DFT results

Compound & Symmetry & Case & experiment & Theory & Result \\
\hline
Mo2TiHfO10 & P-1 & - & - & r2SCAN+rVV10 & V/N 14 Å³ per atom \\
OsCsF6 & R-3m & +0.5% uniaxial deformation along [1-100] & - & r2SCAN meta-GGA & magnetization M 0.4 Bohr magnetons per atom \\
SnAgCl3 & P1 & - & - & DFT (PBEsol) & conduction-band effective mass 1.00 m₀ \\
α-SnSe & - & - & band gap 0.89 eV (orthorhombic (GeS-type, Pnma), single crystal, 300 K, optical absorption) & HSE06 hybrid DFT & theoretical energy band gap 1.1 eV \\